r2SCAN meta-GGA gives Ba2Mg6AgGa (R-3m) a Ba 5p PDOS per atom integrated over occupied states of 6.0, a barium 5p band centre (filled states only, Fermi level at zero) of -14.40 eV, an Ag 4d PDOS per atom integrated over occupied states of 9.9, a silver 4d band centre (filled states only, Fermi level at zero) of -5.59 eV, a Ga 4s PDOS per atom integrated over occupied states of 1.7 and a gallium 4s band centre (filled states only, Fermi level at zero) of -6.23 eV. r²SCAN+rVV10 gives CuSnOS (P4/nmm) a Cu 3d PDOS per atom integrated over occupied states of 9.6, a copper 3d band centre (filled states only, Fermi level at zero) of -2.40 eV, a Sn 5s PDOS per atom integrated over occupied states of 1.5, a tin 5s band centre (filled states only, Fermi level at zero) of -4.79 eV, a Sn 5p PDOS per atom integrated over occupied states of 1.3 and a tin 5p band centre (filled states only, Fermi level at zero) of -3.24 eV. r2SCAN meta-GGA gives hexagonal Sc-Cu-Ga compound ScCu$_3$Ga$_2$ (P6$_3$/mmc) an atomic volume of 14.4 Å³ per atom. r2SCAN meta-GGA predicts that orthorhombic Y-Ag-Al compound Y$_3$Ag$_3$Al$_8$ (Immm) has a formation energy of -0.41 eV atom⁻¹. r2SCAN meta-GGA gives triclinic lithium mercury cadmium fluoride (LiHg$_2$CdF$_8$) (P$\bar{1}$) a net spin moment of 0.08 μB/atom. r2SCAN meta-GGA gives trigonal Fe-Co-Ni compound FeCo$_3$Ni$_8$ (P$\bar{3}$1m) an incompressibility of 218 GPa. r2SCAN meta-GGA predicts that SrAg2InAl (Imm2) has an unsigned quadrupole coupling constant (QCC) of In of 113 MHz, a highest-frequency In NQR line of 18.8 MHz, a V$_{zz}$(Al) of 0.20 ×10²¹ V/m², a η$_Q$(Al) of 0.68, an unsigned quadrupole coupling constant (QCC) of Al of 0.704 MHz and a highest-frequency Al NQR line of 0.196 MHz. r2SCAN meta-GGA gives cubic cobalt iridium phosphide (CoIrP) (F$\bar{4}$3m) a dip position in the reflection spectrum of 460 nm and a reflectivity at the dip wavelength of 41 %. r2SCAN meta-GGA predicts that tetragonal Zr-Pd-In compound ZrPd$_4$In$_3$ (P4/mmm) has a nearest-neighbour Pd–In distance of 2.83 Å and a nearest-neighbour Zr–Pd distance of 2.83 Å. r2SCAN meta-GGA predicts that rhombohedral Rb$_2$TiTeO$_6$ (R3) has an average volume of rubidium atoms by Bader partitioning of 23.7 Å³, an average volume of titanium atoms by Bader partitioning of 7.2 Å³, an average volume of tellurium atoms by Bader partitioning of 9.1 Å³ and an average volume of oxygen atoms by Bader partitioning of 15.5 Å³. r2SCAN meta-GGA gives monoclinic Nd$_5$As$_2$O$_{10}$Cl (C2/m) a bulk/shear modulus ratio of 2.47, a longitudinal acoustic velocity of 5.02 km/s, a v$_t$ of 2.57 km/s, an average sound velocity of 2.88 km/s, a Debye characteristic temperature of 341 K and a κ$_{ph}$,min of 0.89 W m-1 K-1. r2SCAN meta-GGA gives tetragonal Zr-Cu-Zn compound ZrCu$_4$Zn$_5$ (P4/mmm) an atomic volume of 13.6 Å³ per atom. r²SCAN shifted to the HSE06 gap gives MgTa2O6 (P42/mnm) a n$_o$(589 nm) of 2.12 and a n (E ∥ c, λ = 589 nm) of 2.21. When it is measured, the refractive index is 2.07 (in the basal plane, direct focusing in a polarizing microscope) and the refractive index is 2.18 (along c, direct focusing in a polarizing microscope). r2SCAN meta-GGA gives hexagonal Sc-Rh-Zn compound ScRhZn (P$\bar{6}$2m) an average volume of scandium atoms by Bader partitioning of 10.8 Å³, an average volume of rhodium atoms by Bader partitioning of 22.4 Å³ and an average volume of zinc atoms by Bader partitioning of 15.6 Å³. r²SCAN+rVV10 gives monoclinic barium lanthanum yttrium selenide (Ba$_2$LaYSe$_4$) (P2/m) an atomic volume of 30.1 Å³ per atom. r²SCAN shifted to the HSE06 gap gives hexagonal radium palladium oxide (RaPdO$_3$) (P6$_3$/mmc) a n$_o$(589 nm) of 2.33 and a n (E ∥ c, λ = 589 nm) of 2.63.